{"formula": "ordered Si0.5Sn0.125Ge0.375", "sg": "P-43m", "xc": "DFT (r2SCAN)", "density [g/cm^3]": 4.102, "avg. NN distance rNN [angstrom]": 2.440, "a [angstrom]": 5.664, "mean Sn–neighbor distance (4 nearest neighbors) [angstrom]": 2.539, "mean Ge–neighbor distance (4 nearest neighbors) [angstrom]": 2.425}
{"formula": "BaSrTe2", "sg": "P4/mmm", "xc": "DFT-PBEsol", "density [g/cm^3]": 5.083, "avg. NN distance rNN [angstrom]": 3.397, "mean Ba–neighbor distance (6 nearest neighbors) [angstrom]": 3.397, "mean Sr–neighbor distance (6 nearest neighbors) [angstrom]": 3.397}
{"formula": "β-Ge3N4", "sg": "P63/m", "xc": "DFT-PBEsol", "density [g/cm^3]": 5.258, "avg. NN distance rNN [angstrom]": 1.836, "a [angstrom]": 8.051, "cell parameter along the c axis [angstrom]": 3.082, "mean Ge–neighbor distance (4 nearest neighbors) [angstrom]": 1.840, "measured": "a = 8.032 Å (powder diffraction); Ge3N4 (hexagonal): density 5.25 g/cm³ (powder, 298 K)"}
{"formula": "CuAg3I4", "sg": "P-43m", "xc": "DFT-PBE", "density [g/cm^3]": 5.441, "avg. NN distance rNN [angstrom]": 2.730, "a [angstrom]": 6.488, "mean Ag–neighbor distance (4 nearest neighbors) [angstrom]": 2.867}
{"formula": "Sb4AsPS4", "sg": "Cm", "xc": "DFT-PBEsol", "density [g/cm^3]": 5.262, "avg. NN distance rNN [angstrom]": 2.463, "a [angstrom]": 10.52, "b [angstrom]": 3.925, "cell parameter along the c axis [angstrom]": 12.08, "β (conventional cell) [deg]": 114.1}
{"formula": "Sr2TiSnO6", "sg": "Fm-3m", "xc": "DFT-PBE", "density [g/cm^3]": 5.566, "avg. NN distance rNN [angstrom]": 2.151, "a [angstrom]": 8.054, "mean Sr–neighbor distance (12 nearest neighbors) [angstrom]": 2.848}
{"formula": "GaAlLa2Se6", "sg": "R3", "xc": "DFT-PBE", "density [g/cm^3]": 4.355, "avg. NN distance rNN [angstrom]": 2.472, "a [angstrom]": 7.131, "cell parameter along the c axis [angstrom]": 22.04, "mean Ga–neighbor distance (3 nearest neighbors) [angstrom]": 2.349, "mean Al–neighbor distance (3 nearest neighbors) [angstrom]": 2.323}
{"formula": "Yb4SO3", "sg": "Pm-3m", "xc": "DFT-PBE", "remark": "doubtful", "density [g/cm^3]": 9.957, "avg. NN distance rNN [angstrom]": 2.525, "mean O–neighbor distance (6 nearest neighbors) [angstrom]": 2.525}
{"formula": "GaInSc2O6", "sg": "R3", "xc": "DFT (r2SCAN)", "density [g/cm^3]": 5.380, "avg. NN distance rNN [angstrom]": 2.021, "a [angstrom]": 5.287, "cell parameter along the c axis [angstrom]": 14.17, "mean In–neighbor distance (6 nearest neighbors) [angstrom]": 2.193, "mean Ga–neighbor distance (6 nearest neighbors) [angstrom]": 2.024}
{"formula": "Ga3AlAs2N2", "sg": "Fmm2", "xc": "DFT-PBEsol", "density [g/cm^3]": 5.299, "avg. NN distance rNN [angstrom]": 2.100, "a [angstrom]": 7.126, "b [angstrom]": 7.186, "cell parameter along the c axis [angstrom]": 10.13, "mean Ga–neighbor distance (2 nearest neighbors) [angstrom]": 2.069}
{"formula": "MoSnS4", "sg": "P21/m", "xc": "PBE+D3(BJ)", "density [g/cm^3]": 4.770, "avg. NN distance rNN [angstrom]": 2.479, "a [angstrom]": 6.022, "b [angstrom]": 3.436, "cell parameter along the c axis [angstrom]": 11.68, "β (conventional cell) [deg]": 99.08}
{"formula": "MoVTaTiSi8", "sg": "Pmm2", "xc": "DFT-PBE", "density [g/cm^3]": 5.832, "avg. NN distance rNN [angstrom]": 2.498, "a [angstrom]": 3.495, "b [angstrom]": 3.557, "cell parameter along the c axis [angstrom]": 13.75, "mean Ta–neighbor distance (8 nearest neighbors) [angstrom]": 2.643}
{"formula": "Ga2PN", "sg": "P3m1", "xc": "DFT-PBE", "density [g/cm^3]": 4.747, "avg. NN distance rNN [angstrom]": 2.089, "mean N–neighbor distance (4 nearest neighbors) [angstrom]": 2.088, "mean P–neighbor distance (4 nearest neighbors) [angstrom]": 2.303}
{"formula": "ZrHf3Te4SSe3", "sg": "Cm", "xc": "r2SCAN+D3(BJ)", "density [g/cm^3]": 6.935, "avg. NN distance rNN [angstrom]": 2.706, "a [angstrom]": 27.01, "b [angstrom]": 3.846, "cell parameter along the c axis [angstrom]": 6.648, "β (conventional cell) [deg]": 102.9}
{"formula": "GeLuScTiO6", "sg": "R3", "xc": "DFT (LDA)", "density [g/cm^3]": 6.097, "avg. NN distance rNN [angstrom]": 1.975, "a [angstrom]": 5.237, "cell parameter along the c axis [angstrom]": 15.01, "mean Sc–neighbor distance (6 nearest neighbors) [angstrom]": 2.100, "mean Lu–neighbor distance (6 nearest neighbors) [angstrom]": 2.206}
{"formula": "Ta2As3P", "sg": "C2/m", "xc": "DFT-PBE", "density [g/cm^3]": 9.595, "avg. NN distance rNN [angstrom]": 2.585, "a [angstrom]": 9.301, "b [angstrom]": 3.380, "cell parameter along the c axis [angstrom]": 13.71, "β (conventional cell) [deg]": 97.23}